* CuZnGa2 (space group Cmcm, #63), biaxially strained by -1% in the (010) plane: r²SCAN mean atomic volume 15.1 Å³ per atom
* RuAl2B2 (space group P4/mbm, #127): GGA-PBEsol mean atomic volume 10.3 Å³ per atom
* C18H10Cl2O2S2 (space group P-1, #2), uniaxial strain ε = -1.2% along [100]: r²SCAN+D3(BJ) (remark: without LO-TO splitting) highest-frequency Γ mode without LO–TO splitting 3213 1/cm
* Y5P4S (space group Immm, #71): GGA-PBEsol density ρ 4.595 g cm⁻³, mean distance to the closest neighbouring atom 2.767 Å, a 3.947 Å, unit cell dimension b 5.575 Å, lattice parameter c 19.72 Å, average of the 6 shortest interatomic distances from the Y site 2.789 Å
* FeCuSbAsO6 (space group R3): r²SCAN-L (remark: doubtful: it includes the strain energy of another functional's geometry) ΔEf -1.08 eV per atom
* germanium carbide (space group P63/mmc, #194), uniaxial strain ε = -2.4% along [0001]: DFT-LDA calculated band gap Eg 0.00 eV
* MgCu2SiS4 (space group I-42m): GGA-PBEsol min. optical phonon freq. at Γ (imag. as negative) 83.31 1/cm
* TmZnIn (space group P63/mmc, #194): MACE-MPA-0 (machine-learned potential) bulk modulus K 56 GPa
* U3RuRh2Sn3 (space group P-6, #174), biaxially strained by +1% in the (0001) plane: optB88-vdW total magnetic moment per atom 0.62 μ_B/atom
* Pt2AgIn4 (space group R-3m, #166): BEEF-vdW mean atomic volume 23.6 Å³ per atom
* NaZrPO5 (space group C2/c, #15), biaxially strained by +3.6% in the (001) plane: DD-r²SCANH calculated direct band gap 7.429 eV, median optical transition energy 13.60 eV
* YPd5Al4 (space group P4/mmm, #123), +1.5% strain along [100], no Poisson relaxation: HISS (remark: doubtful: differences from other cells or methods may come from unequal k-meshes, smearings or other settings) strain energy Es 1.813 meV/atom, tension-positive uniaxial stress 2.231 GPa
* V6C3P (space group R3): GFN1-xTB (tight binding) (remark: without LO-TO splitting) highest-frequency Γ mode without LO–TO splitting 525 1/cm
* AgCd2AlSe4 (space group I-42m, #121): GGA-PBEsol (remark: doubtful) ε∞ (isotropic average) 7.744, zero-frequency electronic refractive index (directional average) 2.783
* Ba2TiSTe2Se (space group Immm, #71): MS-PBEl electronic DOS in a window of about ±0.2 eV centered on the Fermi energy 0.122 states/eV per atom
* Ta2AgCo3Ni2 (space group Cmmm, #65): HSE12s electronic DOS in a window of about ±0.2 eV centered on the Fermi energy 0.274 states/eV per atom
* Mg2AgAlTe4 (space group I-42m, #121): r²SCAN+rVV10 CBM effective mass 0.17 m_e
* Pb2AlNbO6 (space group Fm-3m, #225): MS2 CBM effective mass 0.59 m_e
* Tl2LiMnH6 (space group P-3m1, #164): PET-OMat-S (machine-learned potential) (remark: doubtful: it relaxed to a cell whose proportions differ from the given one's by over 8%) VRH shear modulus G 7.52 GPa, E_VRH 19.55 GPa, second-order elastic constant C11 28.90 GPa, second-order elastic constant C12 14.83 GPa, second-order elastic constant C13 2.44 GPa, second-order elastic constant C33 50.01 GPa
* Cd5Zn2Se7 (space group R3m, #160), biaxially strained by +0.5% in the (0001) plane: SevenNet-0 (machine-learned potential) strain energy Es 0.337 meV/atom, avg. in-plane stress (+ = tension) 0.382 GPa
* La2CoPtC (space group P4/mmm, #123): r²SCAN electronic DOS in a window of about ±0.2 eV centered on the Fermi energy 0.487 states/eV per atom, VRH shear modulus G 37.38 GPa, E_VRH 100.7 GPa, second-order elastic constant C11 181.8 GPa, second-order elastic constant C12 74.69 GPa, second-order elastic constant C13 43.97 GPa
* Ti2V2C3 (space group R3m, #160), at 12 gigapascals: r²SCAN mean atomic volume 10.1 Å³ per atom
* Bi2TaSbO8 (space group P2/c, #13): SCAN+rVV10 harmonic mean of the directional hole effective masses 0.946 m_e
* CdAsP (space group I212121, #24): DD-PBE0 calculated band gap Eg 0.86 eV
* In2AlP2As (space group P3m1, #156): HSE ΔEf -0.42 eV per atom
* MgLa2GeO6 (space group R-3, #148), biaxially strained by -3% in the (0001) plane: DD-PBE0 calculated direct band gap 6.428 eV
* Ti10B5CSi4 (space group Pm, #6), uniaxial strain ε = +1% along [100]: GGA-PBEsol mean atomic volume 13.0 Å³ per atom
* Na4HgP2 (space group R-3m, #166): GGA-PBEsol harmonic mean of the directional hole effective masses 0.729 m_e
* Pb2SnTiO6 (space group P4/mmm, #123): SevenNet-0+D3(BJ) (machine-learned potential) mean atomic volume 13.1 Å³ per atom
* iron(III) antimonate (space group I41md, #109): MACE-MPA-0 (machine-learned potential) mean atomic volume 11.6 Å³ per atom
* Hf4Nb4Mo (space group I4/mmm), on the lattice of Ta4Nb4Mo: r²SCAN calculated band gap Eg 0.00 eV
* Au3Cu (space group I4/mmm, #139): PET-MAD-S 1.6 (machine-learned potential) mean atomic volume 16.3 Å³ per atom [experiment: Au3Cu (Pm-3m): volume 17.07 Å³/atom (diffraction)]